{"formula": "alpha-cristobalite SiO2", "sg": "P41212", "case": "neutral O interstitial, 24-atom cell", "xc": "TPSS", "calculated widest gap near the Fermi level [eV]": 4.702, "calculated gap between filled and empty levels [eV]": 4.702, "observed": "undoped SiO2 (quartz, P3121): band gap = 9.0 eV (approximate)"}
{"formula": "GaSe", "sg": "P-6m2, no. 187", "xc": "HSE06@PBE", "calculated widest gap near the Fermi level [eV]": 1.498, "calculated gap between filled and empty levels [eV]": 1.498, "observed": "band gap = 2.0 eV (300 K)"}
{"formula": "ordered AlP0.25As0.5Sb0.25", "sg": "P-42m, no. 111", "case": "neutral As_Sb center, 64-atom cell", "xc": "GGA-PBEsol", "calculated widest gap near the Fermi level [eV]": 0.631, "calculated gap between filled and empty levels [eV]": 0.631}
{"formula": "SnGe3Si2N8", "sg": "Imm2", "xc": "GGA-PBEsol", "calculated widest gap near the Fermi level [eV]": 2.199, "calculated gap between filled and empty levels [eV]": 2.199}
{"formula": "GeSi2N4", "sg": "Imma", "case": "neutral Ge-on-Si antisite (4-fold site), 28-atom cell", "xc": "HSE06@PBE", "calculated widest gap near the Fermi level [eV]": 3.333, "calculated gap between filled and empty levels [eV]": 3.333}
{"formula": "ordered Cd0.625Hg0.25Zn0.125Se", "sg": "P1, no. 1", "case": "neutral V_Se center (site 1 of 8), 32-atom cell", "xc": "r²SCAN", "calculated widest gap near the Fermi level [eV]": 1.241, "calculated gap between filled and empty levels [eV]": 1.241}
{"formula": "Zn3SeTe2", "sg": "Cmc2_1, no. 36", "xc": "GGA-PBEsol", "calculated widest gap near the Fermi level [eV]": 0.828, "calculated gap between filled and empty levels [eV]": 0.828}
{"formula": "Sr3CdF8", "sg": "Pm-3m", "case": "Hg substituting for Cd, 1 in 4", "xc": "HSE06@PBE", "calculated widest gap near the Fermi level [eV]": 5.905, "calculated gap between filled and empty levels [eV]": 5.905}
{"formula": "1T-PtS2", "case": "Te_S center, 1 in 18", "xc": "HSE06@PBE", "calculated widest gap near the Fermi level [eV]": 0.474, "calculated gap between filled and empty levels [eV]": 0.474, "observed": "undoped PtS2 (P-3m1): band gap = 0.95 eV"}
{"formula": "ordered AlP0.5As0.5", "sg": "R3m, no. 160", "case": "neutral V_As center, under +1.2% of biaxial strain in the (0001) plane ({111} on the underlying cubic axes), 52-atom cell", "xc": "rSCAN", "calculated widest gap near the Fermi level [eV]": 1.190}
{"formula": "wurtzite InN", "case": "neutral V_N center, 36-atom cell", "xc": "GGA-PBE", "calculated widest gap near the Fermi level [eV]": 0.803, "calculated gap between filled and empty levels [eV]": 0.000, "observed": "undoped InN (wurtzite, P63mc): band gap = 0.7 eV (298 K, approximate)"}
{"formula": "ordered NaLiTe0.5Se0.5", "sg": "R3m, no. 160", "xc": "revPBE", "calculated widest gap near the Fermi level [eV]": 2.183, "calculated gap between filled and empty levels [eV]": 2.183}
{"formula": "C", "case": "As substituting for C in a sheet, 1 in 32", "xc": "HSE06", "remark": "doubtful", "calculated widest gap near the Fermi level [eV]": 0.950, "net spin moment of the cell [μB]": 1}
{"formula": "ordered Ge0.7Si0.3", "sg": "Cm, no. 8", "case": "Sb_Ge center (site 1 of 7), 1 in 21", "xc": "revPBE", "calculated widest gap near the Fermi level [eV]": 0.330, "calculated gap between filled and empty levels [eV]": 0.000}
{"formula": "ordered Hf0.5Zr0.5GeO4", "sg": "C2, no. 5", "xc": "HSE06@PBE", "calculated widest gap near the Fermi level [eV]": 6.137, "calculated gap between filled and empty levels [eV]": 6.137}
{"formula": "Na2LiAlH6", "sg": "Fm-3m, no. 225", "xc": "r²SCAN", "calculated widest gap near the Fermi level [eV]": 3.442, "calculated gap between filled and empty levels [eV]": 3.442}
{"formula": "scheelite-type CaSeO4", "case": "F_O center, 1 in 16", "xc": "GGA-PBEsol", "calculated widest gap near the Fermi level [eV]": 2.496, "calculated gap between filled and empty levels [eV]": 0.451}
{"formula": "ordered In0.5Ga0.5N", "sg": "R3m, no. 160", "case": "neutral Ga_i center, 28-atom cell", "xc": "GGA-PBE", "calculated widest gap near the Fermi level [eV]": 0.702, "calculated gap between filled and empty levels [eV]": 0.000, "observed": "In0.5Ga0.5N (alloy, wurtzite, P63mc): band gap = 1.75 eV (film, 295 K, optical absorption)"}
{"formula": "YAgO2", "sg": "P63/mmc", "case": "Cl substituting for O, 1 in 16", "xc": "PBEsol0", "calculated widest gap near the Fermi level [eV]": 2.775, "calculated gap between filled and empty levels [eV]": 0.000}
{"formula": "hexagonal ZnTe", "sg": "P6_3mc, no. 186", "xc": "HSE06@PBE", "calculated widest gap near the Fermi level [eV]": 2.028, "calculated gap between filled and empty levels [eV]": 2.028, "observed": "ZnTe (P63mc): band gap = 2.3 eV (nanostructure, micro-photoluminescence of single nanowires at room temperature)"}
{"formula": "BeCdSeS", "sg": "Pmm2", "case": "neutral S vacancy, 32-atom cell", "xc": "PBE0@PBE", "calculated widest gap near the Fermi level [eV]": 3.505, "calculated gap between filled and empty levels [eV]": 3.505}
{"formula": "ordered In0.5GaAl0.5O3", "sg": "Cm, no. 8", "case": "neutral V_O center (next to 1 Al and 2 Ga), 30-atom cell", "xc": "GGA-PBE", "calculated widest gap near the Fermi level [eV]": 1.763, "calculated gap between filled and empty levels [eV]": 1.763}
{"formula": "ordered Sn0.75Ge0.25O2", "sg": "Cmmm, no. 65", "case": "Ga_Sn center (site 1 of 2), 1 in 6", "xc": "GGA-PBE", "calculated widest gap near the Fermi level [eV]": 0.898, "calculated gap between filled and empty levels [eV]": 0.000}
{"formula": "InGa2Al3As2P4", "sg": "P1, no. 1", "case": "neutral V_Al center (site 3 of 3), 36-atom cell", "xc": "GGA-PBEsol", "calculated widest gap near the Fermi level [eV]": 0.841, "calculated gap between filled and empty levels [eV]": 0.000}